DFT results

zirconium titanium nitride (ZrTi2N3) (P-6m2, hexagonal) by r2SCAN meta-GGA → density 6.121 g/cm³, mean distance to the nearest neighbour 2.167 Å, lattice constant a 3.020 Å, lattice constant c 15.73 Å, mean distance from the Ti site to its 6 nearest neighbours 2.153 Å
K2NaNbO4 (I-4) by DFT (PBEsol) → density 2.826 g/cm³, mean distance to the nearest neighbour 2.113 Å, lattice constant a 5.729 Å, lattice constant c 9.240 Å, mean distance from the Nb site to its 4 nearest neighbours 1.856 Å
Mg4HgO5 (I4/m) by r2SCAN meta-GGA → density 5.985 g/cm³, mean distance to the nearest neighbour 2.058 Å, lattice constant a 6.971 Å, lattice constant c 4.314 Å, mean distance from the Hg site to its 6 nearest neighbours 2.333 Å
Mn-Ni-Ga compound MnNiGa (P6_3/mmc, hexagonal) by DFT (PBEsol) → density 8.371 g/cm³, mean distance to the nearest neighbour 2.412 Å, lattice constant a 4.066 Å, lattice constant c 5.082 Å, mean distance from the Ni site to its 11 nearest neighbours 2.558 Å
MgPt2In (Fm-3m) by r2SCAN meta-GGA → density 13.18 g/cm³, mean distance to the nearest neighbour 2.788 Å, lattice constant a 6.438 Å, mean distance from the Mg site to its 8 nearest neighbours 2.788 Å
A15 trichromium silicide by r2SCAN meta-GGA → density 6.800 g/cm³, mean distance to the nearest neighbour 2.306 Å, lattice constant a 4.480 Å, mean distance from Cr to its 14 nearest neighbours 2.603 Å [expt.: density 6.45 g/cm³ (cubic, theoretical density), a = 4.555 Å (A15)]
In2GaN2As (P3m1, trigonal) by r2SCAN meta-GGA → density 6.279 g/cm³, mean distance to the nearest neighbour 2.206 Å, lattice constant a 3.610 Å, lattice constant c 9.428 Å, mean distance from the N site to its 4 nearest neighbours 2.168 Å
Zr-Pb compound ZrPb2 (Cmcm, orthorhombic) by r2SCAN meta-GGA → density 11.02 g/cm³, mean distance to the nearest neighbour 3.096 Å, lattice constant a 4.313 Å, lattice constant b 16.15 Å, lattice constant c 4.376 Å, mean distance from the Pb site to its first shell of neighbours 3.147 Å
Rb2SiH6 (Fm-3m) by r2SCAN meta-GGA → density 2.559 g/cm³, mean distance to the nearest neighbour 1.892 Å, lattice constant a 8.104 Å, mean distance from the Rb site to its 12 nearest neighbours 2.896 Å [expt.: a = 8.157 Å (powder X-ray diffraction)]
SnTe2 (P-3m1) by rVV10 → density 6.302 g/cm³, mean distance to the nearest neighbour 3.119 Å, lattice constant a 4.451 Å, lattice constant c 5.742 Å, mean distance from the Sn site to its 6 nearest neighbours 3.119 Å
InGa4SbP4 (Cm) by r2SCAN meta-GGA → density 4.649 g/cm³, mean distance to the nearest neighbour 2.402 Å, lattice constant a 20.82 Å, lattice constant b 4.008 Å, lattice constant c 5.685 Å, β of the conventional cell 105.7 °
Mn8CN (Fm-3m) by r2SCAN meta-GGA → density 6.023 g/cm³, mean distance to the nearest neighbour 2.154 Å, lattice constant a 8.007 Å, mean distance from the Mn site to its first shell of neighbours 2.555 Å